Simulation summary

compound, symmetry, case, theory, result, experiment
AgOCN, "P21/m, no. 11", -, HSE, calculated least direct gap 4.67 eV, -
CuZnAuSiTe4, "I-4, no. 82", -, HSE, calculated least direct gap 1.15 eV, -
La2HfO5, Pnma, -, HSE, calculated least direct gap 5.62 eV, -
wurtzite-derived BeCN2, -, -, HSE, calculated least direct gap 7.18 eV; density 3.36 g/cm³; energy above competing phases 94 meV/atom, -
CsTlBr3, "Fm-3m, no. 225", -, HSE, calculated least direct gap 1.42 eV, -
V3SbO10, Pc, -, HSE, calculated least direct gap 2.95 eV, -
NiSn(BO3)2, "R-3, no. 148", -, r2SCAN+U, calculated least direct gap 4.28 eV; calculated band gap with spin-orbit coupling 3.97 eV, -
InO, "Pbca, no. 61", -, HSE, calculated least direct gap 1.82 eV; calculated band gap with spin-orbit coupling 1.82 eV, -
Ca2ZrTiSi2O10, "P-1, no. 2", -, PBE0, calculated least direct gap 5.89 eV; calculated band gap with spin-orbit coupling 5.85 eV; density 3.73 g/cm³; energy above competing phases 10 meV/atom, -
PbThN2, "R-3m, no. 166", -, r2SCAN+rVV10, calculated least direct gap 1.88 eV, -
FeBe4, "I4/m, no. 87", no spin, r²SCAN, calculated least direct gap 0.44 eV, -
BeGa2O4, "I-4, no. 82", -, HSE, calculated least direct gap 4.78 eV, -
SnO2, I-43m, -, HSE, calculated least direct gap 4.21 eV; calculated band gap with spin-orbit coupling 4.18 eV, "SnO2 (P42/mnm): band gap 3.62 eV (300 K); SnO2 (tetragonal, P42/mnm): band gap 3.6 eV"
MoSe2, "P63mc, no. 186", -, HSE, calculated least direct gap 1.85 eV; calculated band gap with spin-orbit coupling 1.38 eV, "MoSe2 (P63/mmc): smallest direct gap 1.42 eV (bulk), band gap 1.11 eV"
HgZn2S3, "Imm2, no. 44", -, HSE, calculated least direct gap 2.01 eV; density 5.44 g/cm³; energy above competing phases 9 meV/atom, -
MgHgAu4O8, "P2/c, no. 13", -, HSE, calculated least direct gap 2.66 eV, -